Simulation summary

r2SCAN meta-GGA gives PdCo<sub>4</sub>Sc [F-43m] a mean atomic volume of 13.0 Å3/atom.
DFT (PBE) predicts that TlF (thallium fluoride) [Cmcm] has a mean atomic volume of 24.4 Å3/atom. When TlF (Pma2) is measured, the volume is 20.52 Å³/atom (diffraction).
r2SCAN+rVV10 predicts that Cs2CaSnPo4 [I-42m] has a mean atomic volume of 42.7 Å3/atom.
r2SCAN+U gives MnV<sub>2</sub>O<sub>6</sub> (manganese metavanadate) [C2/m] a mean atomic volume of 18.9 Å3/atom.
r2SCAN meta-GGA predicts that perovskite OsNaO<sub>3</sub> (NM calculation) has a mean atomic volume of 10.7 Å3/atom.
r2SCAN meta-GGA gives Mn3GaN3 [Cm] a mean atomic volume of 11.5 Å3/atom.
r2SCAN+rVV10 predicts that La<sub>2</sub>O<sub>3</sub>Te [Cmm2] has a mean atomic volume of 19.2 Å3/atom.
r2SCAN meta-GGA predicts that LiPt2Si [I4/mmm] (no spin) has a mean atomic volume of 13.0 Å3/atom.
r2SCAN meta-GGA predicts that RbLiMg2F6 [P-31m] has a mean atomic volume of 15.0 Å3/atom.
r2SCAN+U predicts that Mo2O5 [Cmmm] has a mean atomic volume of 13.2 Å3/atom.
r2SCAN+U predicts that Mo<sub>3</sub>Mn<sub>2</sub>O<sub>8</sub> [R3m] has a mean atomic volume of 11.9 Å3/atom. In the lab, Mo3Mn2O8 (P63mc) shows a volume of 11.50 Å³/atom (diffraction).
r2SCAN+rVV10 predicts that MnPtSe3 [R-3] has a mean atomic volume of 20.9 Å3/atom.
DFT (PBE) gives Cu<sub>3</sub>AsS<sub>4</sub> [I-42m] a mean atomic volume of 18.8 Å3/atom. As measured, Cu3AsS4 (Pmn21) has a volume of 18.46 Å³/atom (diffraction).
r2SCAN+rVV10 gives Be<sub>2</sub>RbF<sub>5</sub> [R3] a mean atomic volume of 14.2 Å3/atom. In experiments on Be2RbF5 (P1), the volume is 14.31 Å³/atom (diffraction).
r2SCAN+rVV10 predicts that NiMgBr<sub>4</sub> [R-3m] has a mean atomic volume of 24.8 Å3/atom.
r2SCAN meta-GGA predicts that Al<sub>2</sub>IrLaSi [I4mm] has a mean atomic volume of 19.4 Å3/atom.
r2SCAN meta-GGA gives Fe<sub>5</sub>MgAs<sub>3</sub> [P4/nmm] a mean atomic volume of 14.7 Å3/atom.
r2SCAN meta-GGA gives Be<sub>3</sub>Ni<sub>2</sub>Hf [P6/mmm] (NM calculation) a mean atomic volume of 11.0 Å3/atom.
DFT (PBEsol) gives ZnNi<sub>9</sub>Ta<sub>2</sub> [I4/mmm] a mean atomic volume of 11.6 Å3/atom.
r2SCAN meta-GGA predicts that AgCuSe (copper silver selenide) [Cmcm] has a mean atomic volume of 20.0 Å3/atom. In experiments on AgCuSe (Pmmn), the volume is 17.57 Å³/atom (diffraction).
r2SCAN+rVV10 predicts that Ti<sub>3</sub>KCl<sub>6</sub> [R-3] has a mean atomic volume of 24.4 Å3/atom.
r2SCAN+rVV10 predicts that AuCsF<sub>3</sub> [I4/mcm] has a mean atomic volume of 19.1 Å3/atom.
BEEF-vdW gives Cu<sub>2</sub>SiO<sub>4</sub> [I4<sub>1</sub>/a] a mean atomic volume of 11.9 Å3/atom.
r2SCAN+rVV10 gives Cr<sub>2</sub>SiO<sub>4</sub> (chromium(II) orthosilicate) [I4<sub>1</sub>/amd] a mean atomic volume of 11.5 Å3/atom. When Cr2SiO4 (Fddd) is measured, the volume is 10.89 Å³/atom (diffraction).
r2SCAN+rVV10 predicts that AlMg<sub>2</sub>SbN<sub>4</sub> [Pc] has a mean atomic volume of 12.5 Å3/atom.
r2SCAN meta-GGA gives CdGeO<sub>3</sub> (cadmium metagermanate) [R-3c] a mean atomic volume of 10.3 Å3/atom. Experiment gives CdGeO3 (C2/c) a volume of 13.41 Å³/atom (diffraction).
r2SCAN meta-GGA predicts that Mg<sub>2</sub>Y<sub>3</sub>H<sub>4</sub> [I4/mmm] has a mean atomic volume of 16.6 Å3/atom.
r2SCAN meta-GGA gives NbYRa<sub>2</sub>O<sub>6</sub> [Fm-3m] a mean atomic volume of 15.6 Å3/atom.
r2SCAN+rVV10 gives HgCsSbSe<sub>3</sub> [P2<sub>1</sub>/c] a mean atomic volume of 32.6 Å3/atom.
r2SCAN meta-GGA gives AuTi<sub>3</sub>H<sub>3</sub> [Pm-3n] a mean atomic volume of 10.4 Å3/atom.
r2SCAN+U predicts that ScMnNa<sub>3</sub>O<sub>3</sub>F<sub>2</sub> [P3m1] has a mean atomic volume of 12.1 Å3/atom.
DFT (PBE) predicts that PtMg<sub>2</sub> [Fddd] has a mean atomic volume of 19.2 Å3/atom.